Simulation summary

CuO (cupric oxide) (P4₂/mmc, No. 131) (-1.5% biaxial strain parallel to (001)) was studied in PET-OMAD-S (machine-learned potential) (remark: without LO-TO splitting), where its highest Γ-point phonon frequency equals 528 cm^-1. In experiments on unstrained CuO (monoclinic (tenorite), C2/c), the highest zone-centre phonon is 625 cm⁻¹ (powder, 300 K, Raman spectroscopy).

Within PBE+D3(BJ), stannite copper cadmium tin selenide is found to have a volume of 24.7 Å^3/atom. As measured, it has a volume of 24.26 Å³/atom (diffraction).

Al₂GaB₂N₅ (Cm, No. 8) (+2% [001] uniaxial strain) was studied in GGA-PBEsol, where its effective mass of electrons equals 0.41 mₑ.

B2 PdLi was studied in WC, where its DOS within ~0.2 eV of EF equals 0.308 states/eV per atom, its average vF equals 8.063 10⁵ m/s, its G_VRH equals 32.82 GPa, its Young's modulus (Voigt–Reuss–Hill average) equals 86.98 GPa, its total energy with respect to the P6̄m2 structure equals 27.80 meV atom⁻¹ and its νH equals 0.325.

Within GGA-PBEsol, L1₁-ordered PtCu is found to have a mass density of 16.02 g/cm^3, an average nearest-neighbor distance of 2.636 Å, a unit cell dimension a of 2.697 Å, a c lattice constant of 12.76 Å and an average nearest-neighbor distance at the 12-coordinate Cu site of 2.667 Å. Experiment gives it a = 2.7, c = 12.9 Å (L1_1 (rhombohedral, ordered)). Experiment gives PtCu (hongshiite, R-3m) a density of 15.63 g/cm³.

Sn₂TiS₆ (P3̄m1, No. 164) was studied in PBE+D3(BJ), where its effective mass of electrons equals 0.98 mₑ.

Sn₂SSe (P4/mmm, No. 123) was studied in WC, where its volume equals 25.7 Å^3/atom.

luzonite-type Ga₃InP₄ (P4̄3m, No. 215) was studied in GGA-PBEsol (remark: doubtful), where its direction-averaged optical dielectric constant equals 10.98 and its static refractive index n(0) averaged over directions equals 3.313.

Within GGA-PBEsol, Zn₃Zr (C2/m, No. 12) (in the ZrAl₃ lattice) is found to have a DOS within ~0.2 eV of EF of 0.738 states/eV per atom.

Within AM05, W₂NbTa (P2/m, No. 10) is found to have a DOS within ~0.2 eV of EF of 0.683 states/eV per atom and an average vF of 5.919 10⁵ m/s.

Within GGA-PBEsol, Ti₂Si₃C₅ (P3m1, No. 156) (-0.5% [0001] uniaxial strain) is found to have an average lateral strain of 0.124 %.

CuCoSi₄ (R3̄m, No. 166) was studied in GGA-PBE, where its volume equals 14.0 Å^3/atom.

Within r²SCAN, Li4AgCuSb2 (R3m) (remark: doubtful: it includes the strain energy of another functional's geometry) is found to have a formation energy of -0.48 eV atom⁻¹.

Within MACE-MPA-0 (machine-learned potential), GaCu₂ScO₄ (P3̄m1, No. 164) (+1.5% biaxial strain parallel to (0001)) (remark: without LO-TO splitting) is found to have a highest Γ-point phonon frequency of 677 cm^-1.

1T-tin diselenide (-1.5% biaxial strain parallel to (0001)) was studied in PBE+D3(BJ), where its unit cell dimension a equals 3.784 Å, its c lattice constant equals 6.105 Å, its mass density equals 6.069 g/cm^3, its average nearest-neighbor distance equals 2.716 Å, its minimum first-shell coordination distance d_min of Se equals 2.716 Å and its maximum first-shell bond length around selenium equals 2.716 Å. In experiments on unstrained SnSe2 (P-3m1), a = 3.81, c = 6.14 Å (single crystal). In experiments on unstrained SnSe2 (trigonal, P-3m1), the density is 6.01 g/cm³.

Within PBE+U, Gd3Ni7B2 (P63/mmc) is found to have a volume of 13.6 Å^3/atom.

Within EAM (force field), Pt₉Fe (P6̄m2, No. 187) is found to have an elastic modulus C44 of 45.67 GPa.

Within GGA-PBE, Ti₂PbSrO₆ (P4/mmm, No. 123) (+1% biaxial strain parallel to (001)) (remark: doubtful) is found to have an effective mass of electrons of 0.66 mₑ.

Within HSE06@PBE, MgGeO3 (R32) (at 8 GPa) is found to have a computed band gap of 4.88 eV. Measurements on MgGeO3 (Pbca) at ambient pressure find an optical gap of 5.68 eV (polycrystal, 295 K, diffuse reflectance).

Within r²SCAN, AlVO4 (P63mc) is found to have an effective mass of electrons of 3.14 mₑ.

Within BLYP, Zr₂GeSiS₂ (P4̄m2, No. 115) (-0.8% biaxial strain parallel to (001)) is found to have a volume of 18.3 Å^3/atom.

Within MS2, Zr₂S₃Se (P3m1, No. 156) is found to have a computed band gap of 0.77 eV.

Within SCAN, Pb₂SiGe₃ (Cm, No. 8) (remark: doubtful: it includes the strain energy of another functional's geometry) is found to have a formation energy of 0.17 eV atom⁻¹.

Within GGA-PBE, thiospinel MnSc₂S₄ (-1.6% [001] uniaxial strain) is found to have a mass density of 3.057 g/cm^3, an average nearest-neighbor distance of 2.452 Å, a minimum first-shell coordination distance d_min of Sc of 2.577 Å, a maximum first-shell bond length around scandium of 2.591 Å and an average lateral strain of 0.588 %. Experimentally, unstrained MnSc2S4 (spinel, Fd-3m) has a density of 3.03 g/cm³.

Within GGA-PBE, WS₃ (tungsten trisulfide) (P6/mmm, No. 191) is found to have a volume of 28.0 Å^3/atom.

Zn₄MgO₅ (R3m, No. 160) was studied in SevenNet-0 (machine-learned potential) (remark: without LO-TO splitting), where its highest Γ-point phonon frequency equals 586 cm^-1.

B2 RuAl (Pm-3m) (+0.5% biaxial strain in the (111) plane) was studied in GGA-PBE, where its minimum optical phonon frequency ω_min at the Γ point (imaginary modes negative) equals 302.4 cm^-1.

Within rSCAN, InBAsSb (R3m) (at 3 GPa) is found to have a computed band gap of 0.00 eV.

CoCu (R3̄m, No. 166) (in the RhCo lattice) was studied in GGA-PBEsol, where its average nearest-neighbor distance equals 2.568 Å and its average nearest-neighbor distance at the 12-coordinate Cu site equals 2.586 Å.

Within optB88-vdW, CuSe (copper(II) selenide) (P4/nmm, No. 129) (remark: doubtful: it includes the strain energy of another functional's geometry) is found to have a formation energy of 0.01 eV atom⁻¹. When CuSe (hexagonal, P63/mmc) is measured, the formation enthalpy is -40 kJ/mol, or -0.207 eV/atom.

Within PBE0@PBE, Si (silicon) (C2/m, No. 12) (under uniaxial strain of +3.6% in the [100] direction, other dimensions fixed) is found to have a computed direct band gap of 1.822 eV. In the lab, unstrained Si (Fd-3m) shows a smallest direct gap of 3.37 eV (298 K).

Within HSE06@PBE, an atomically thin sheet of BiSnSbS₄ (remark: doubtful) is found to have a conduction band minimum below the vacuum level of 5.07 eV.